{"formula": "Ca2RhPt3Si4", "sg": "P-4m2", "xc": "r2SCAN meta-GGA", "plasma frequency [eV]": 4.23, "rms Fermi velocity [×10⁵ m/s]": 6.18, "resistivity times mean free path [×10⁻¹⁶ Ω m²]": 17.4, "lowest plasma frequency [eV]": 1.88, "highest plasma frequency [eV]": 5.00, "resistivity times mean free path along best axis [×10⁻¹⁶ Ω m²]": 12.3}
{"formula": "Sc3PdCu8", "sg": "P3m1", "xc": "r2SCAN meta-GGA", "volume [Å³/atom]": 14.1}
{"formula": "Ca2LaRuO6", "sg": "P-1", "xc": "r2SCAN meta-GGA", "distance to the next valence band of its spin [eV]": 0.12}
{"formula": "Hf3Rh2Pd", "sg": "P4/mmm", "xc": "r2SCAN meta-GGA", "volume [Å³/atom]": 17.5}
{"formula": "RbEu(SeO4)2", "sg": "C2/m", "xc": "r2SCAN meta-GGA", "site moments (Eu) [μB]": 5.95}
{"formula": "ScNi4Bi", "sg": "F-43m", "xc": "r2SCAN meta-GGA", "mean Bader charge (Sc) [e]": 1.56, "mean Bader charge (Ni) [e]": -0.38, "mean Bader charge (Bi) [e]": -0.03}
{"formula": "CaSi", "sg": "Cmcm", "xc": "r2SCAN meta-GGA", "colour CIELAB (L*)": 69, "colour CIELAB (a*)": -2, "colour CIELAB (b*)": -5, "colour CIELAB (C*)": 5}
{"formula": "C18H19NO2", "sg": "P-1", "xc": "r2SCAN+rVV10", "field gradient Vzz (N) [×10²¹ V/m²]": -7.61, "field gradient's asymmetry (N)": 0.02, "quadrupole coupling size (N) [MHz]": 3.76, "highest NQR line (N) [MHz]": 2.84}
{"formula": "Ti3BTe", "sg": "P21/m", "xc": "r2SCAN meta-GGA", "mean Bader basin volume (Ti) [Å³]": 12.1, "mean Bader basin volume (B) [Å³]": 12.4, "mean Bader basin volume (Te) [Å³]": 27.9}
{"formula": "Pd5Au5In2", "sg": "C2/m", "xc": "r2SCAN meta-GGA", "absorption of a small sphere in water (400 to 700 nm) [μm²/μm³]": 23, "absorption of a small sphere in water (700 to 1350 nm) [μm²/μm³]": 4.5}
{"formula": "HoAgSn", "sg": "P63mc", "xc": "r2SCAN meta-GGA", "mean interband ε2 from 800 to 2500 nm": 12}
{"formula": "Li5TlO4", "sg": "P42/nmc", "experimental value": "volume 10.34 Å³/atom (diffraction)", "xc": "r2SCAN meta-GGA", "volume [Å³/atom]": 10.2}
{"formula": "C13H17Cl2NO", "sg": "P21", "xc": "r2SCAN+rVV10", "electrons per atom (filled shells, N 2p)": 3.5, "band centre from the valence band top (filled shells, N 2p) [eV]": -7.06, "electrons per atom (filled shells, Cl 3p)": 5.4, "band centre from the valence band top (filled shells, Cl 3p) [eV]": -1.38}
{"formula": "Dy(IO3)3·2H2O", "sg": "P-1", "experimental value": "volume 13.26 Å³/atom (293 K, diffraction)", "xc": "r2SCAN+rVV10", "volume [Å³/atom]": 12.2}
{"formula": "LaRh6GeSi3", "sg": "P-6m2", "xc": "r2SCAN meta-GGA", "elastic constant (C11) [GPa]": 319, "elastic constant (C12) [GPa]": 130, "elastic constant (C13) [GPa]": 161, "elastic constant (C33) [GPa]": 295, "elastic constant (C44) [GPa]": 97.6}
{"formula": "Sc5ZrZn6", "sg": "Cmmm", "xc": "r2SCAN meta-GGA", "Curie Weiss temperature [K]": 89}
{"formula": "Pd5AgZn4", "sg": "P4/mmm", "xc": "r2SCAN meta-GGA", "plasma frequency [eV]": 6.89, "rms Fermi velocity [×10⁵ m/s]": 10.9, "resistivity times mean free path [×10⁻¹⁶ Ω m²]": 11.8, "lowest plasma frequency [eV]": 6.36, "highest plasma frequency [eV]": 7.83, "resistivity times mean free path along best axis [×10⁻¹⁶ Ω m²]": 9.68}
{"formula": "La2PtCu", "sg": "Amm2", "xc": "r2SCAN meta-GGA", "remark": "metallic, and in good metals electrons carry most of the heat", "bulk over shear modulus": 4.82, "longitudinal sound speed [km/s]": 3.14, "transverse sound speed [km/s]": 1.27, "mean sound speed [km/s]": 1.43, "Debye temperature [K]": 145, "minimum lattice thermal conductivity [W/(m K)]": 0.37}
{"formula": "Y2GaSb", "sg": "Cmcm", "xc": "r2SCAN+rVV10", "unscreened plasma energy of free electrons [eV]": 2.43, "least unscreened plasma energy over polarisations [eV]": 1.31, "lowest plasmon [eV]": 14.26, "sunlight absorbed by an opaque piece [%]": 57, "daylight through a 10 nm film [%]": 31, "width of hyperbolic range [eV]": 0.00}
{"formula": "RbKMnF6", "sg": "F-43m", "xc": "r2SCAN+U", "calculated band gap [eV]": 4.08}
{"formula": "BaPtGa", "sg": "P213", "xc": "r2SCAN meta-GGA", "absorption of a small sphere in water (400 to 700 nm) [μm²/μm³]": 17, "absorption of a small sphere in water (700 to 1350 nm) [μm²/μm³]": 9.2}
{"formula": "Ga2TeSeS", "sg": "Cc", "xc": "r2SCAN+rVV10", "electron density of states mass [m_e]": 0.17, "effective density of conduction states at 300 K [per cm³]": 1.7e+18, "distance to the next conduction band [eV]": 0.49, "hole mass [m_e]": 0.70, "hole density of states mass [m_e]": 1.6, "effective density of valence states at 300 K [per cm³]": 5e+19}
{"formula": "MnZr4(PO4)6", "sg": "R-3", "xc": "r2SCAN+U", "hole mass (in the ab plane) [m_e]": 5.4, "hole mass (along c) [m_e]": 3.9}
{"formula": "TiNb3Te6", "sg": "P6322", "xc": "r2SCAN+rVV10", "states at Fermi level with spin-orbit coupling [per eV per atom]": 0.28}